Crystal & Symmetry & Case & Theory & Remark & Result & lab value \\
\hline
3R-tantalum disulfide & - & atomically thin sheet, 1 layer & rev-vdW-DF2 & - & computed bandgap energy 0.00 eV & - \\
gallium(III) telluride & Cc & - & PBE & - & cell volume per atom 33.2 Å³ per atom & - \\
CaCu5-type lanthanum pentanickel & - & - & optB88-vdW & - & average DOS within approximately ±0.4 eV of the Fermi level 1.098 states/eV per atom; spin polarization around the Fermi energy -27.89 %; largest local spin magnetic moment μ_spin 0.312 μB & - \\
Hf6ZrSnO16 & Amm2 & - & r²SCAN & - & cell volume per atom 11.1 Å³ per atom & - \\
ordered SnS1.5Te0.5 & P3m1 & neutral S vacancy (site 1 of 3), 24-atom cell & PBE+D3(BJ) & - & mean outward displacement of first-shell atoms from the defect site 0.027 Å; maximum host-atom displacement Δr_max 0.640 Å & - \\
Th3Si2 & P4/mbm & - & SevenNet-0 (machine-learned potential) & - & cell volume per atom 25.6 Å³ per atom & volume = 25.50 Å³/atom (diffraction) \\
ScGeBiTe4 & R3m & - & MACE-MPA-0 (machine-learned potential) & doubtful: it includes the strain energy of another functional's geometry & formation enthalpy -0.54 eV atom⁻¹ & - \\
HgS & - & (110) film, about 10 Å thick, with Te for the outermost S & HSE06@PBE & - & computed bandgap energy 0.86 eV & - \\
TaSi3C4 & P3m1 & Nb substituting for Ta, 1 in 4 & MACE-MPA-0 (machine-learned potential) & - & substitutional energy 0.04 eV & - \\
corundum-type indium(III) oxide(0001) slab & R-3c & 9.7 Å film & PBEsol & - & surface energy per unit area 1.20 J m-2 & - \\
ordered CdS0.5Se0.5(11-20) slab & R3m & 8.6 Å film & PBE & - & electron affinity (EA) 4.36 eV & - \\
Cs5RbAu2Ge8 & Pm & - & LDA & doubtful & harmonic average of the effective mass of holes over crystal directions 0.446 m_0 & - \\
theta-Al2Cu(1 0 0) slab & - & 6.1 Å film & PBEsol+D3(BJ) & doubtful: it includes the strain energy of another functional's geometry & surface energy per unit area 1.99 J m-2 & - \\
Ge2Si & Imma & (100) surface, 4.0 Å film, hydrogen-capped & r²SCAN & - & surface energy γ relative to the bulk crystal and gas-phase H2 0.254 J m-2 & - \\
ordered Zr0.25Ti0.75S2 & Cmmm & - & PET-OMat-S (machine-learned potential) & - & cell volume per atom 20.7 Å³ per atom & - \\
strontium lanthanum gallate & I4mm & Pb dopant on a Ga site, 1 in 5 & PBEsol & - & net spin magnetisation per cell 1 μB; largest local spin magnetic moment μ_spin 0.164 μB & - \\
CaPtGa & Pnma & - & PBEsol & - & average DOS within approximately ±0.4 eV of the Fermi level 0.530 states/eV per atom & - \\
wolframite-type MgWO4 & P2/c & (001) surface, 9.9 Å film & HSE06@PBE & - & electron affinity (EA) 3.35 eV & - \\
MoSiC2 & P6_3mc & - & PET-OMAD-S (machine-learned potential) & - & Hill-averaged shear modulus GH 75.69 GPa; Hill-averaged Young's modulus 202.9 GPa; C11 318.1 GPa; C12 139.3 GPa; C13 142.8 GPa; C33 436.3 GPa & - \\
Nb4CN3 & Cmmm & B dopant on a N site (site 2 of 2), 16.7% B & WC & - & average DOS within approximately ±0.4 eV of the Fermi level 0.411 states/eV per atom & - \\
ZrSnHf2Si4O16 & Immm & neutral antisite Hf on the Si sublattice (site 2 of 2), 24-atom cell, from the pure elements & r2SCAN+rVV10 & - & energy of formation -2.48 eV & - \\
GaB2N3(1 0 0) slab & Imm2 & 6.8 Å film & PBEsol & - & IP 5.77 eV & - \\
Hf3ZrN4Cl4 & Cm & atomically thin sheet, 1 layer & PBE+D3(BJ) & - & IP 6.66 eV & - \\
MgZnGe2O6 & R3 & neutral Zn vacancy, 40-atom cell, from the pure elements & MACE-MPA-0 (machine-learned potential) & - & energy of formation 4.51 eV & - \\